DFT results

Formula & Symmetry & System & Functional & Remark & Result & measured \\
\hline
NbNO & I4_1md & - & PBEsol & - & mean atomic volume 13 Å³/atom & NbNO (P21/c): volume 10.65 Å³/atom (diffraction) \\
Ta3Co8Al & C2/m & at 4.5 GPa & LDA & - & theoretical VBM–CBM gap 0.0 eV & - \\
TlBiS2 & R-3m & at 1.5 GPa & r²SCAN & - & ΔV/V -3.016 % & - \\
NbRu & P4/mmm & at 12 GPa & PBEsol & - & lowest q = 0 optical phonon frequency ν_opt (minus sign if imaginary) 160.9 1/cm & - \\
B2 IrAl & Pm-3m & - & PBEsol & - & mean atomic volume 13 Å³/atom & - \\
HgBa2CuO4 & P4/mmm & +3% isotropic strain within the (001) plane & LDA & - & mean atomic volume 18 Å³/atom & - \\
SrZrO3 & P4mm & - & HSE06@PBE & - & theoretical direct band gap 5.606 eV & - \\
HfTi5N6 & P-6m2 & - & MACE-MPA-0 (machine-learned potential) & - & lowest q = 0 optical phonon frequency ν_opt (minus sign if imaginary) 83.24 1/cm & - \\
NaY2FeO6 & R-3 & uniaxial [0001] strain of +3% & r²SCAN & - & mean atomic volume 12 Å³/atom & - \\
CsCl-type PdIn & - & - & LDA & - & electronic density of states near the Fermi level (within about 0.2 eV) 0.350 states/eV per atom & - \\
Ti2NbVO8 & C2/m & - & LDA & doubtful: it includes the strain energy of another functional's geometry & formation energy from the elements -3.1 eV/atom & - \\
Co2NiAl6 & P-3m1 & constrained to the Co2NiSi6 lattice & vdW-DF-cx & - & electronic density of states near the Fermi level (within about 0.2 eV) 0.522 states/eV per atom & - \\
TiMoS4 & P-6m2 & - & GFN1-xTB (tight binding) & doubtful: it relaxed to a cell whose proportions differ from the given one's by over 8%; without LO-TO splitting & highest-frequency Γ mode without LO–TO splitting 394 1/cm & - \\
Pb3ZrSn2O9 & P4mm & - & rev-vdW-DF2 & - & mean atomic volume 14 Å³/atom & - \\
Ba2CaTi3O9 & P-3m1 & constrained to the Ba2SrTi3O9 lattice & HSE06 & - & theoretical VBM–CBM gap 3.2 eV & - \\
Fe4Ta2O9 & P-3c1 & -0.75% biaxial strain in the (0001) plane & MACE-MPA-0 (machine-learned potential) & - & energy difference ΔE with respect to the unstrained lattice 0.966 meV atom⁻¹; mean in-plane stress σ∥ (positive = tensile) -1.756 GPa & - \\
In2Ga2AlSb5 & Imm2 & +1.5% isotropic strain within the (001) plane & PBE & - & a 4.591 Å; lattice constant b 22.90 Å; lattice parameter c 6.282 Å; density ρ 5.053 g/cm³; average nearest-neighbour interatomic distance 2.743 Å; shortest Al nearest-neighbour distance 2.720 Å & - \\
HfSnSi2O8 & I-4m2 & - & PBE & - & elastic stiffness constant C13 138.2 GPa; elastic stiffness constant C33 435.9 GPa; elastic stiffness constant C44 91.96 GPa & - \\
Ba3Al2Si2 & Immm & +1% isotropic strain within the (001) plane & r²SCAN & - & theoretical VBM–CBM gap 0.0 eV & - \\
Pb11Bi & Pmm2 & uniaxial [001] strain of +0.8% & optB88-vdW & - & mean atomic volume 34 Å³/atom & - \\
tetragonal rutile SnO2 & - & uniaxial [001] strain of -3% & PBE & - & energy difference ΔE with respect to the unstrained lattice 10.93 meV atom⁻¹; σ_uniaxial (tensile > 0) -9.477 GPa & - \\
InGa2As3 & P6_3mc & - & GFN1-xTB (tight binding) & - & G_Hill 24.71 GPa; Young's modulus (Voigt–Reuss–Hill average) 65.11 GPa; elastic stiffness constant C11 93.37 GPa; elastic stiffness constant C12 43.06 GPa; elastic stiffness constant C13 35.01 GPa; elastic stiffness constant C33 125.2 GPa & - \\
CuInO2 & P4/mmm & at 12 GPa & PBE & - & a 3.910 Å; lattice parameter c 2.952 Å; density ρ 7.740 g/cm³; average nearest-neighbour interatomic distance 2.079 Å & - \\
LaPt5 & P6/mmm & - & PBE & - & mean atomic volume 19 Å³/atom & volume 18.42 Å³/atom (diffraction) \\